First-principles data

## Al2SeSH2 (P1)
HSE06+D3(BJ) results
remark: doubtful: the cell isn't fully relaxed
volume: 19 Å³ per atom

## Rb3K3Hg3Te2Se (Imm2)
DFT (r2SCAN) results
volume: 36 Å³ per atom

## GeSi5N8 (F-43m), at 2 GPa
DFT (r2SCAN) results
volume: 8 Å³ per atom

## BaRh2GeAs (I4mm)
DFT (PBEsol) results
volume: 21 Å³ per atom

## ordered Mg0.5Zn0.5Y (P4/mmm)
hybrid DFT (HSE06) results
volume: 25 Å³ per atom

## Ba3PtAu2As3 (R32)
PET-OMat-S (machine-learned potential) results
volume: 28 Å³ per atom

## Na2MnSnS4 (I-4)
DFT (PBEsol) results
volume: 25 Å³ per atom

## YbPdAu4 (F-43m)
DFT (r2SCAN) results
volume: 19 Å³ per atom

## barium aluminate (C2)
PET-OMat-S (machine-learned potential) results
volume: 15 Å³ per atom
measured: BaAl2O4 (P6322): volume = 14.82 Å³/atom (diffraction)

## chalcopyrite zinc tin arsenide (I-42d), under biaxial strain of +0.5% in the (001) plane
DFT (r2SCAN) results
volume: 25 Å³ per atom
measured: unstrained ZnSnAs2 (I-42d): volume = 25.04 Å³/atom (diffraction)

## MnCr2Se4 (P-1), under biaxial strain of -1% in the (001) plane
HISS results
remark: doubtful
volume: 20 Å³ per atom

## MoNi5 (Cmmm), at 4 GPa
DFT (PBEsol) results
volume: 11 Å³ per atom

## Ta4W (R-3m)
DFT (LDA) results
volume: 17 Å³ per atom

## AgTlSSe (I212121)
BLYP results
volume: 31 Å³ per atom

## 2H-WS2 (P63/mmc), at 4.5 GPa
r2SCAN+D3(BJ) results
volume: 17 Å³ per atom
measured: WS2 (P63/mmc) at ambient pressure: volume = 17.68 Å³/atom (diffraction)

## VCoSi (F-43m)
DFT (LDA) results
volume: 13 Å³ per atom
measured: VCoSi (Pnma): volume = 12.23 Å³/atom (293 K, diffraction)

## L12 MnZn3 (Pm-3m)
r2SCAN+rVV10 results
remark: not the ground state
volume: 14 Å³ per atom
measured: volume = 14.38 Å³/atom (diffraction)

## CMo2 (P-3m1), under biaxial strain of +1.5% in the (10-10) plane
PET-OMAD-S (machine-learned potential) results
volume: 12 Å³ per atom

## LiBa2NS (P4/mmm)
DFT (LDA) results
volume: 23 Å³ per atom

## CdGa2SnAs4 (I-42m)
DFT (PBEsol) results
volume: 25 Å³ per atom

## alpha′-CoFe, under biaxial strain of -2% in the (111) plane
EAM (force field) results
volume: 11 Å³ per atom
measured: unstrained CoFe (Pm-3m): volume = 11.66 Å³/atom (diffraction)

## Bi2OS2 (C2/m)
r2SCAN+D3(BJ) results
volume: 23 Å³ per atom

## zirconium disulfide (R-3m)
HSE06+D3(BJ) results
volume: 22 Å³ per atom

## Ti4Cr (I4/m), under biaxial strain of -3% in the (001) plane
CHGNet 0.3.0 (machine-learned potential) results
volume: 16 Å³ per atom